{"formula": "CoNiGeSi", "sg": "P4mm, no. 99", "xc": "DFT (LDA)", "cell parameter a [Å]": 3.128, "length of lattice vector c [Å]": 4.731, "ρ [g cm⁻³]": 7.832, "⟨dNN⟩ [Å]": 2.330, "minimum distance between any two atoms [Å]": 2.308}
{"formula": "Pt₅S₂Se₈", "sg": "P-3m1, no. 164", "xc": "PBE+D3(BJ)", "cell parameter a [Å]": 3.731, "length of lattice vector c [Å]": 23.92}
{"formula": "SrNdCrO₄", "sg": "I4mm, no. 107", "xc": "DFT-PBEsol", "cell parameter a [Å]": 3.807, "length of lattice vector c [Å]": 12.19, "ρ [g cm⁻³]": 6.538, "⟨dNN⟩ [Å]": 2.064, "mean interatomic distance between chromium and its 6 nearest neighbouring atoms [Å]": 1.941}
{"formula": "TaIrCo2", "sg": "P4/mmm", "case": "Ag substituting for Ir, 1 in 8", "xc": "DFT-PBE", "cell parameter a [Å]": 3.783, "length of lattice vector c [Å]": 3.692, "⟨d⟩ from the doped site to its 12 NNs [Å]": 2.685, "volume change per atom [%]": 0.484}
{"formula": "ZrTiN₂", "sg": "R-3m, no. 166", "case": "substitutional boron impurity at the nitrogen site (B_N) (next to 3 Ti and 3 Zr), sublattice concentration 1/16", "xc": "DFT (LDA)", "cell parameter a [Å]": 3.097, "length of lattice vector c [Å]": 30.30, "⟨d⟩ from the doped site to its 6 NNs [Å]": 2.213, "volume change per atom [%]": 1.130}
{"formula": "CoNiSi4", "sg": "Pmmn", "xc": "DFT-PBEsol", "cell parameter a [Å]": 3.766, "lattice constant b [Å]": 5.341, "length of lattice vector c [Å]": 7.545, "ρ [g cm⁻³]": 5.032, "⟨dNN⟩ [Å]": 2.291, "minimum distance between any two atoms [Å]": 2.277}
{"formula": "zirconium orthogermanate", "sg": "F222, no. 22", "case": "biaxially strained by +1.5% in the ordered crystal's own (110) plane", "xc": "DFT (LDA)", "cell parameter a [Å]": 5.243, "lattice constant b [Å]": 5.437, "length of lattice vector c [Å]": 10.35}
{"formula": "TaWC₂", "sg": "Pmm2, no. 25", "xc": "DFT-PBEsol", "cell parameter a [Å]": 2.847, "lattice constant b [Å]": 2.960, "length of lattice vector c [Å]": 5.129, "ρ [g cm⁻³]": 14.94, "⟨dNN⟩ [Å]": 2.205, "mean interatomic distance between carbon and its 6 nearest neighbouring atoms [Å]": 2.225}
{"formula": "KLaTi₂O₆", "sg": "P4/mmm, no. 123", "xc": "DFT-PBEsol", "cell parameter a [Å]": 3.886, "length of lattice vector c [Å]": 7.805}
{"formula": "zinc-blende GaSb", "sg": "F-43m", "case": "S substituting for Sb, 1 in 16", "xc": "DFT-PBEsol", "cell parameter a [Å]": 6.097, "⟨d⟩ from the doped site to its 4 NNs [Å]": 2.510, "volume change per atom [%]": -0.860}
{"formula": "FeCo3B2", "sg": "Fmm2", "xc": "DFT-PBE", "cell parameter a [Å]": 4.220, "lattice constant b [Å]": 7.142, "length of lattice vector c [Å]": 7.022, "ρ [g cm⁻³]": 7.980, "⟨dNN⟩ [Å]": 2.129, "minimum distance between any two atoms [Å]": 2.110}
{"formula": "SrAs₂O₆", "sg": "P-31m, no. 162", "case": "substitutional tin impurity at the arsenic site (Sn_As), sublattice concentration 1/6", "xc": "DFT-PBEsol", "cell parameter a [Å]": 4.998, "length of lattice vector c [Å]": 5.395, "⟨d⟩ from the doped site to its 6 NNs [Å]": 2.062, "volume change per atom [%]": 3.168}
{"formula": "WO3", "sg": "P-421m", "xc": "DFT (r2SCAN)", "cell parameter a [Å]": 7.592, "length of lattice vector c [Å]": 3.892}
{"formula": "BaCd₂P₂", "sg": "P-3m1, no. 164", "xc": "DFT-PBE", "cell parameter a [Å]": 4.451, "length of lattice vector c [Å]": 7.601, "measured": "a = 4.402 Å (powder, Guinier X-ray diffraction)"}
{"formula": "Ca2SnP2Cl2", "sg": "Pm", "case": "Si substituting for P (site 2 of 4), 25% Si", "xc": "DFT-PBEsol", "cell parameter a [Å]": 7.434, "lattice constant b [Å]": 3.905, "length of lattice vector c [Å]": 12.55, "d_avg (doped site to nearest atom) [Å]": 2.500, "volume change per atom [%]": 0.615}
{"formula": "SiSn", "sg": "P3m1", "case": "Al substituting for Si (site 2 of 4), 25% Al", "xc": "DFT-PBEsol", "cell parameter a [Å]": 4.172, "length of lattice vector c [Å]": 14.45, "⟨d⟩ from the doped site to its 4 NNs [Å]": 2.608, "volume change per atom [%]": 2.054}